[DD-r²SCANH] tetragonal Cs2PoBrCl5 in I4mm, +2% biaxial strain in the (100) plane: calculated band gap = 5.27 eV
[HSE06] W2Se3Te in P3m1, +1.5% biaxial strain in the (0001) plane: calculated band gap = 1.02 eV
[rVV10] SnS2 in R-3m: calculated band gap = 0.98 eV; vs experimental value: SnS2 (P-3m1): band gap 2.28 eV (single crystal, XPS and inverse photoemission)
[TASK] orthorhombic SiGe in Pmma, at 1 GPa: calculated band gap = 0.83 eV; vs experimental value: Si0.5Ge0.5 (alloy, amorphous): optical gap 1.43 eV (film, hydrogenated a-Si,Ge:H, about 50 at.% Ge, magnetron sputtered, Tauc plot)
[r2SCAN] monoclinic Al7InN5AsP2 in Pm, +1% uniaxial strain along [010] (remark: doubtful: the gap is so narrow that the bands may be crossed or inverted): calculated band gap = 0.12 eV
[GW (G₀W₀@PBEsol)] monoclinic Zn2Cd4Se3STe2 in C2: calculated band gap = 1.10 eV
[HSE06] rhombohedral Zn4PdY in R3m: calculated band gap = 0.00 eV
[PBEsol] rhombohedral Al6GaAs7 in R3m: calculated band gap = 1.27 eV
[M06-HF] wurtzite BP in P63mc: calculated band gap = 5.37 eV; vs experimental value: BP (F-43m): band gap 2.1 eV (indirect)
[evGW0@r²SCAN] orthorhombic AuRb2As in Cmcm: calculated band gap = 1.90 eV
[HSEsol] AsSCl in P3m1: calculated band gap = 1.93 eV
[HSE06] monoclinic AgMgSe2O6 in C2/m, +1.2% uniaxial strain along [100]: calculated band gap = 0.00 eV
[B1WC] orthorhombic Al4P3Sb in Amm2, +2% uniaxial strain along [100]: calculated band gap = 1.34 eV
[LDA] CdGeTeO6 in P312: calculated band gap = 2.05 eV
[HSE06] Ti8Fe2ZnCd in I4/mmm, +1.5% uniaxial strain along [001]: calculated band gap = 0.00 eV
[LDA] monoclinic IrCoSb2Te2 in P21: calculated band gap = 0.37 eV
[r2SCAN] orthorhombic Co2N in Pnnm: calculated band gap = 0.00 eV
[DD-RSH-CAM] orthorhombic SnSiO4 in Cmmm: calculated band gap = 5.58 eV
[HSEsol+SOC] orthorhombic InGaAl3N5 in Imm2, on the lattice of Sc3GaInN5: calculated band gap = 1.97 eV
[LDA] monoclinic MoSSe in P21/m: calculated band gap = 0.00 eV; vs experimental value: MoSSe (Janus 1H monolayer, P3m1): optical gap 1.75 eV (monolayer, 77 K, photoluminescence)
[HISS] tetragonal TiHf2Al in P4/mmm, on the lattice of HgHf2Ti: calculated band gap = 0.00 eV
[sX-LDA] 1T-HfSe2 in P-3m1, -2% uniaxial strain along [0001]: calculated band gap = 0.63 eV; vs experimental value: unstrained HfSe2 (P-3m1): band gap 1.1 eV
[HSE06] wurtzite CdS in P63mc, +1.5% shear strain between [0001] and [1-100]: calculated band gap = 1.98 eV; vs experimental value: unstrained CdS (greenockite, P63mc): band gap 2.4 eV
[HSE06] alpha-PbO in P4/nmm: calculated band gap = 1.91 eV; vs experimental value: band gap 1.96 eV (α, direct)